Calculated properties

[r2SCAN] Os2B (P63/mmc), (20-21) surface plane: surface energy γ = 3.30 J/m^2
[Boltzmann equation in r²SCAN] YTaNb2O6 (C2221), temperature: 300: average lattice thermal conductivity at room temperature (r2SCAN) = 20.4 W/mK, worst-direction phonon thermal conductivity k_ph at room temperature (Boltzmann transport, r2SCAN) = 9.47 W/mK, anisotropy factor κ_lat(max)/κ_lat(min) at room temperature from the BTE with the r2SCAN meta-GGA = 2.73, r2SCAN Boltzmann-equation mean phonon linewidth relative to frequency at room temperature = 0.46 %, fractional contribution of intermode tunnelling to κ_ph at room temperature from the phonon Boltzmann equation in r2SCAN = 0.74 %
[r²SCAN+rVV10] CsAg3Hg2SnAs4Se12 (C2): E_form = -0.31 eV per atom
[HSE06] Sr4Ag2HgCd3V6O24 (P1): calculated minimum vertical gap between the valence and conduction bands = 3.56 eV
[vdW-DF3-opt2] LiCuInI3 (Cmcm): mass per unit volume = 5.27 g/cm3, energy relative to competing phases = 39 meV atom⁻¹
[r²SCANh] BaAg2SiO4 (I222): calculated minimum vertical gap between the valence and conduction bands = 2.94 eV, mass per unit volume = 6.32 g/cm3, energy relative to competing phases = 57 meV atom⁻¹
[r2SCAN] BiSbF6 (Pmn21): E_form = -2.52 eV per atom
[r2SCAN] MgAl3GeN5 (P21): total magnetic moment per atom = 0.00 μB/atom
[r²SCAN with independent particles and HSE06's gap, at long wavelengths] Na5CuSb2 (Pmma): zero-frequency birefringence at the independent-particle level = 0.426, static refractive index in the independent-particle approximation = 3.00
[r²SCAN+U] Ni2Cr2Ge2O9 (P-3c1), (0001) surface plane: surface energy γ = 1.39 J/m^2
[r2SCAN] zinc-blende GaSb (F-43m), temperature: 300: lattice thermal conductivity along the most conductive direction at room temperature (BTE, r2SCAN) = 37.89 W/mK, average lattice thermal conductivity κ_L at room temperature without isotope scattering (Boltzmann transport equation, r2SCAN) = 38.75 W/mK, Γ_4ph/Γ_total of heat-carrying phonons at room temperature (r2SCAN, BTE) = 18.8 %, phonon mean free path at 50% cumulative lattice thermal conductivity at room temperature (BTE, r2SCAN) = 656.6 nm, phononic thermal conductivity κ_ph parallel to the crystallographic a axis at room temperature from the BTE at the r2SCAN level = 37.89 W/mK, lattice thermal cond. κ_latt ∥ b (T = 300 K, r2SCAN, Boltzmann eq.) = 37.89 W/mK; vs measured: thermal conductivity = 0.35 W/(cm K) (cubic, 298 K)
[r²SCAN0] CsYHf2O6 (P-31m): calculated minimum vertical gap between the valence and conduction bands = 7.03 eV, mass per unit volume = 5.56 g/cm3, energy relative to competing phases = 113 meV atom⁻¹
[r²SCAN+U+rVV10] NbMoO2F6 (C2): atomic volume = 12.6 Å³ per atom
[r²SCANh] tetragonal zircon BiVO4 (I41/amd): atomic volume = 14.2 Å³ per atom; vs measured: volume = 14.63 Å³/atom (diffraction)
[r²SCAN+rVV10, for the best-conducting or the mean polarisation] Ba3ScTe5 (P63/mcm): ħω at interband Im ε = 1 (best-conducting or mean polarization) = 0.38 eV, energy of the lowest-lying plasmon mode for the most conducting or the mean polarization = 1.62 eV
[r2SCAN] Ti4ReOs3 (Im-3m): resistivity ρ at 300 K = 6.7 μΩ·cm
[Boltzmann equation in r²SCAN, with As's mass set to 27] AlAsO4 (I41md), temperature: 300, grain: 20, mass of: As, mass: 27.0: relative coherence contribution to the lattice thermal conductivity at room temperature (BTE, r2SCAN, one element's mass changed) = 1.98 %, four-phonon contribution to the total scattering rate of heat-carrying phonons at room temperature with one element's mass modified (BTE, r2SCAN) = 2.6 %, phonon MFP at 50% κ_L accumulation at room temperature from the r2SCAN BTE with the atomic mass of one element modified = 52.2 nm, a-axis lattice thermal conductivity κ_lat at room temperature with mass substitution on one element (r2SCAN, phonon BTE) = 35.55 W/mK, r2SCAN lattice thermal conductivity κ_lat in the b direction at room temperature from the Boltzmann transport equation with one element's mass altered = 35.55 W/mK, c-axis lattice thermal conductivity at room temperature from the Boltzmann transport equation in r2SCAN with the atomic mass of one element altered = 46.91 W/mK
[r2SCAN] NbCu2 (P6/mmm), ISPIN = 1: E_form = -0.02 eV per atom
[PBEsol] Mg2CuAl3 (P63/mmc): atomic volume = 16.9 Å³ per atom
[r2SCAN] CuBe2 (I4/mmm), (103) surface plane: work function Φ = 5.18 eV
[r2SCAN] half-Heusler MgAuSn (F-43m): ΔR between polarizations at 633 nm = 0 points, average interband ε_2 from 800 to 2500 nm = 13.4, average C_abs/V of a small sphere in water (λ = 700–1350 nm) = 4.5 μm² per μm³, average C_abs/V of a small sphere in water (λ = 400–700 nm) = 21.4 μm² per μm³
[r²SCAN+rVV10] LiAg3Si2O6 (Pca21): mass per unit volume = 5.45 g/cm3, energy relative to competing phases = 27 meV atom⁻¹, E_coh = 5.03 eV per atom
[r²SCAN+rVV10] InAlTe2IBr (P3m1): total magnetic moment per atom = 0.00 μB/atom
[MS2] SnIF (P4/nmm): atomic volume = 26.9 Å³ per atom
[r²SCAN+rVV10] KNaCl2 (R-3m): atomic volume = 25.7 Å³ per atom
[r2SCAN] V2Mo3H (I-4m2): E_form = -0.12 eV per atom
[r²SCAN+rVV10] Sb2SiO5 (Cmc21), (100) surface plane: ionization potential = 7.29 eV
[HSE06] Ba2SrAg3Cu3Si3Te12 (P1), temperature: 300: lattice thermal conductivity along the most conductive direction at room temperature from the Boltzmann transport equation with HSE06 = 0.43 W/mK, κ_L,avg (300 K, isotopically pure, BTE, HSE06) = 0.41 W/mK, τ_4ph⁻¹/τ_tot⁻¹ for heat-carrying phonons at room temperature (HSE06, Boltzmann equation) = 15.2 %, HSE06 BTE mean free path Λ_50 at 50% thermal conductivity accumulation at room temperature = 24.8 nm, aa component of the lattice thermal conductivity tensor at room temperature (phonon Boltzmann equation, DFT-HSE06) = 0.43 W/mK, lattice thermal conductivity along the b axis at room temperature from the Boltzmann transport equation with HSE06 = 0.40 W/mK
[r²SCAN+rVV10] CuAuSiSe3 (Cc): atomic volume = 21.8 Å³ per atom
[phonons alone in r²SCAN, at 300 K] Sc7B10S2 (P-6m2): electronic mean free path ℓ at room temperature from r²SCAN, with any spin–orbit coupling correction included = 9.2 nm, electron-phonon resistivity ρ_e-ph at room temperature = 17.54 μΩ·cm
[perturbation theory (r²SCAN)] In3S2 (C2/m), temperature: 900, bands: hse06, carriers: holes, doping: 19: high-frequency dielectric constant used as input to AMSET = 9.2
[r2SCAN] Si2As2O7 (P3): E_form = -2.16 eV per atom